First-principles data

According to GGA-PBE, Cs₂SnTe₃ in Cmcm has a mean atomic volume of 54.2 Å3/atom.
At the r2SCAN+D4 level, AsH3 in P213 shows a mean atomic volume of 15.2 Å3/atom.
According to r2SCAN+rVV10, ordered WSe₁.₅S₀.₅ in R3m has a mean atomic volume of 20.1 Å3/atom.
According to GGA-PBE, LiFeSiO₄ in Pc has a mean atomic volume of 12.6 Å3/atom.
At the r2SCAN meta-GGA level, CuMnWO₆ in P2₁ shows a mean atomic volume of 10.3 Å3/atom.
At the r2SCAN+U level, MnVSiO₅ in Cc shows a mean atomic volume of 10.7 Å3/atom.
At the r2SCAN meta-GGA level, Sr2Cu2NiO2S2 in I4/mmm shows a mean atomic volume of 15.4 Å3/atom. Experiment gives Sr2Cu2NiO2S2 (I4/mmm) a volume of 15.51 Å³/atom (diffraction).
At the r2SCAN meta-GGA level, LiTlS in P4/nmm shows a mean atomic volume of 22.2 Å3/atom.
According to r2SCAN meta-GGA, Li₄CuOF₄ in P4/nmm has a mean atomic volume of 8.4 Å3/atom.
According to r2SCAN+rVV10, α-cadmium indium selenide has a mean atomic volume of 28.6 Å3/atom.
At the r2SCAN+rVV10 level, RbPbCl3 in R3c shows a mean atomic volume of 33.4 Å3/atom.
According to GGA-PBE, ErPt₂Si₂ in P4/nmm has a mean atomic volume of 17.2 Å3/atom.
At the r2SCAN meta-GGA level, Pd₆Si₂B in P-62m shows a mean atomic volume of 13.2 Å3/atom.
According to r2SCAN+rVV10, NaBaInSb₂ in I-4m2 has a mean atomic volume of 31.6 Å3/atom.
At the r2SCAN meta-GGA level, LiCu₂As₂ in C2/m shows a mean atomic volume of 16.4 Å3/atom.
At the r2SCAN+U level, Rb₂FeI₄ in P-1 shows a mean atomic volume of 45.6 Å3/atom.
According to r2SCAN meta-GGA, LaRhGe₂ in Cmcm has a mean atomic volume of 20.7 Å3/atom.
At the r2SCAN+U level, BaMnSbF in P4/nmm shows a mean atomic volume of 25.2 Å3/atom.
At the GGA-PBE level, potassium triiodide in C2/m shows a mean atomic volume of 59.7 Å3/atom.
At the r2SCAN meta-GGA level, HfTaW₆Mo in P-3m1 shows a mean atomic volume of 16.5 Å3/atom.
According to r2SCAN+rVV10, Tl₂BeCl₄ in I-42m has a mean atomic volume of 26.8 Å3/atom.
At the r2SCAN+U level, Ni₂FeO₆ in P-31m shows a mean atomic volume of 10.4 Å3/atom.
According to r2SCAN+rVV10, HgTa2Se4 in Imm2 has a mean atomic volume of 26.9 Å3/atom.
At the r2SCAN meta-GGA level, Lu₃NiAl₃Ge₂ in P-62m shows a mean atomic volume of 18.1 Å3/atom.